vdW-DF run on Fe2Pt [R32], on the lattice of Ru2Pt finished: density of states within about 0.2 eV of the Fermi energy = 1.272 states/eV per atom, spin polarization near the Fermi level = -73.59 %, highest spin magnetic moment among all atomic sites = 2.881 μB
DFT-PBE run on ordered Al0.5Ga0.5 [P4/mmm, tetragonal], under 8 GPa pressure (remark: without LO-TO splitting) finished: highest Γ-point phonon frequency = 284 1/cm
PBE+D3(BJ)-ATM run on rock-salt YbS [Fm-3m] finished: volume = 20.8 Å³/atom [experiment: volume = 22.87 Å³/atom (diffraction)]
MEAM (force field) run on w-aluminium nitride, (0001) biaxial strain, ε = -0.5% finished: volume = 10.4 Å³/atom [experiment: unstrained AlN (P63mc): volume = 10.43 Å³/atom (diffraction)]
DFT-PBEsol run on InBiGaAlSb4 [Aem2, orthorhombic], (100) biaxial strain, ε = -1% finished: volume = 33.3 Å³/atom
DFT-PBEsol run on MnFe2 [Cmme], +1.6% biaxial strain in the (100) plane finished: density of states within about 0.2 eV of the Fermi energy = 1.259 states/eV per atom, spin polarization near the Fermi level = 47.65 %, highest spin magnetic moment among all atomic sites = 2.188 μB, ΔE vs. the undeformed cell = 4.429 meV atom⁻¹, half-trace of the in-plane stress tensor (compression negative) = 4.367 GPa
DFT-PBE run on HgPb2TeO6 [Fm-3m] finished: formation enthalpy = -0.81 eV/atom
WC run on ordered W0.25Mo0.75O3 [Pm, monoclinic] (remark: doubtful: it includes the strain energy of another functional's geometry) finished: formation enthalpy = -2.09 eV/atom